Calculations on zinc-blende-type AlN alloyed with Sc at a cation fraction of 4.17% (zero stress, one Al₄₆Sc₂N₄₈ special quasirandom structure (SQS)) with DFT-PBEsol (remark: the same calculation in HSE06 missed its lab check) yield a computed band gap (counting any defect levels) of 3.21 eV.
With r2SCAN+rVV10, we obtain for a 5-layer stack of WSe2 in AbA BcB CaC AcA CbC stacking (stacking listed bottom to top, anions in uppercase) (remark: not checked against measurements) a computed band gap of 1.23 eV.
With DFT (LDA), we obtain for O-deficient, Gd-doped monoclinic Hf₀.₅Zr₀.₅O₂ (P21/c), 6.25% of cation sites holding Gd and 1.56% of O sites empty for charge neutrality (0% biaxial strain relative to the polar phase's (001) plane, lowest-energy orientation for this phase, one Hf₁₅Zr₁₅Gd₂O₆₃ SQS cell) (remark: not checked against measurements; 4f levels left out) a computed band gap (counting any defect levels) of 3.73 eV.
With HSE06 on r2SCAN+rVV10 geometries, we obtain for Hf₀.₅Zr₀.₅O₂ in the polar orthorhombic Pca2_1 structure with V replacing 12.5% of the cations and 3.12% of the cation sites left empty for charge compensation (fully relaxed, one Zr₁₄Hf₁₃V₄O₆₄ SQS, lowest unconstrained polarization switching pathway found for 32 f.u.) a computed band gap (at the transition state) of 2.95 eV.
Calculations on GaN, layered hexagonal, buckling suppressed by constraint, cation-site dopants Ca (8.33%) and Ta (4.17%) (zero stress, one Ga₄₂Ca₄Ta₂N₄₈ special quasirandom structure (SQS)) with DFT-PBEsol (remark: the same calculation in HSE06 missed its lab check) yield a computed band gap (counting any defect levels) of 1.27 eV.
Calculations on monoclinic (P21/c) Hf0.5Zr0.5O2 with Ti on 6.25% of the cation sites (clamped to the polar phase's (001) plane at +1% biaxial strain, in its own lowest orientation, one quasi-random Hf15Zr15Ti2O64 cell) with DFT (LDA) (remark: not checked against measurements) yield a computed band gap (counting any defect levels) of 3.06 eV.
With DFT-HSE06, we obtain for O-deficient, Dy-doped monoclinic Hf₀.₅Zr₀.₅O₂ (P21/c), 18.8% of cation sites holding Dy and 4.69% of O sites empty for charge neutrality (zero stress, one Hf₁₃Zr₁₃Dy₆O₆₁ special quasirandom structure (SQS)) (remark: not checked against measurements; 4f levels left out) a computed band gap (counting any defect levels) of 5.30 eV.
Calculations on RbTaO₃ in the hexagonal 4H structure (C2221, zero stress) with HSE06 on r2SCAN+rVV10 geometries (remark: not checked against measurements; the 4H hexagonal cell's phonons weren't tested) yield a computed band gap of 4.07 eV.
With HSE06 on r2SCAN+rVV10 geometries, we obtain for polar orthorhombic ZrO₂ (space group 29) with cation-site Sc at 6.25% and compensating O vacancies on 1.56% of the O sublattice ((001) film, -2% biaxial strain, one Zr₃₀Sc₂O₆₃ SQS, lowest-barrier unconstrained switching path found, 32 f.u.) a computed band gap (at the transition state) of 5.07 eV.
Calculations on Ca-doped tetragonal (P42/nmc) HfO₂ with Ca on 3.12% of cation sites and compensating vacancies on 1.56% of O sites (-1% biaxial strain relative to the polar phase's (111) plane, lowest-energy orientation for this phase, one Hf₃₁CaO₆₃ SQS cell) with HSE06 on r2SCAN+rVV10 geometries (remark: not checked against measurements; the tetragonal cell is distorted, and is tetragonal only on average) yield a computed band gap (counting any defect levels) of 5.94 eV.
With HSE06 on r2SCAN+rVV10 geometries, we obtain for calcium and hafnium co-doped AlN, rocksalt phase, at 8.33% and 8.33% of the cation sites, respectively (zero stress, one Al₄₀Ca₄Hf₄N₄₈ special quasirandom structure (SQS)) (remark: this method missed its lab check) a computed band gap (counting any defect levels) of 3.40 eV.
Calculations on anatase TiO₂:Mg,Ta (4 Mg and 8 Ta at Ti sites, 12-formula-unit cell) (energetically most favorable arrangement found, stress-free cell (P1̄)) with DD-PBE0 on r2SCAN+rVV10 geometries (remark: not checked against measurements) yield a computed band gap of 5.49 eV.
With r2SCAN+rVV10, we obtain for polar orthorhombic (Pca21) Hf0.5Zr0.5O2 with Al on 3.12% of the cation sites and Ta on 3.12% of the cation sites (stress-free, one quasi-random Hf15Zr15AlTaO64 cell) (remark: not checked against measurements) a computed band gap (counting any defect levels) of 4.12 eV.
With HSE06 on r2SCAN+rVV10 geometries, we obtain for wurtzite GaN with Ca on 8.33% of the cation sites and Hf on 8.33% of the cation sites ((0001) film at -2% biaxial strain, one quasi-random Ga40Ca4Hf4N48 cell) (remark: this method missed its lab check) a computed band gap (counting any defect levels) of 3.03 eV.
With DFT (LDA), we obtain for wurtzite GaN with Zn on 8.33% of the cation sites and Si on 8.33% of the cation sites ((0001) film at 0% biaxial strain, one quasi-random Ga40Zn4Si4N48 cell) (remark: the same calculation in HSE06 missed its lab check) a computed band gap (counting any defect levels) of 1.75 eV.
With DFT (LDA), we obtain for Mg-substituted wurtzite BeO (4.17% cation-site substitution) (zero stress, one Be₄₆Mg₂O₄₈ special quasirandom structure (SQS)) (remark: the same calculation in HSE06 missed its lab check) a computed band gap (counting any defect levels) of 7.51 eV.
With HSE06 on r2SCAN+rVV10 geometries, we obtain for wurtzite Al0.75Sc0.25N with Ga on 8.33% of the cation sites ((0001) film at -2% biaxial strain, one quasi-random Al32Sc12Ga4N48 cell, uniform polarization reversal through the layered hexagonal structure) a computed band gap (at the transition state) of 3.02 eV.
Calculations on polar orthorhombic Hf₀.₅Zr₀.₅O₂ with Sn substituting for 6.25% of the cations (no applied stress, Hf₁₅Zr₁₅Sn₂O₆₄ quasirandom supercell (one configuration), homogeneous reversal via polar-spacer layer interchange) with HSE06 on r2SCAN+rVV10 geometries (remark: another path to the same state is lower) yield a computed band gap (at the transition state) of 5.91 eV.
With DFT-HSE06, we obtain for Hf₀.₅Zr₀.₅O₂ with the monoclinic P21/c structure and dual cation substitution by Y (6.25%) and Ta (6.25%) (zero stress, one Hf₁₄Zr₁₄Y₂Ta₂O₆₄ special quasirandom structure (SQS)) (remark: not checked against measurements) a computed band gap (counting any defect levels) of 5.18 eV.
With DFT (LDA), we obtain for zinc and silicon co-doped AlN, rocksalt phase, at 16.7% and 16.7% of the cation sites, respectively (zero stress, one Al₃₂Zn₈Si₈N₄₈ special quasirandom structure (SQS)) (remark: the same calculation in HSE06 missed its lab check) a computed band gap (counting any defect levels) of 2.76 eV.
With HSE06 on r2SCAN+rVV10 geometries, we obtain for Dy-substituted wurtzite AlN (16.7% cation-site substitution) (fully relaxed, one Al₄₀Dy₈N₄₈ SQS, lowest unconstrained polarization switching pathway found for 48 f.u.) (remark: 4f levels left out) a computed band gap (at the transition state) of 4.19 eV.
Calculations on Ca₃Ti₂O₇ (Cmc2₁) with DFT (LDA) (remark: this method missed its lab check) yield a computed band gap of 2.55 eV. Experimentally, Ca3Ti2O7 (Cmc21) has a band gap of 3.94 eV (single crystal, 300 K, optical absorption).
Calculations on perovskite-phase SrTiO₃ with Si occupying 1 of the Ti sites in 4 formula units (fully optimized at 0 GPa, P4/m space group) with HSE06 on r2SCAN+rVV10 geometries (remark: not checked against measurements) yield a computed band gap of 3.36 eV.
With DFT-r2SCAN, we obtain for zinc-blende-type AlN alloyed with Ga at a cation fraction of 83.3% (zero stress, one Ga₄₀Al₈N₄₈ special quasirandom structure (SQS)) (remark: the same calculation in HSE06 missed its lab check) a computed band gap (counting any defect levels) of 2.56 eV.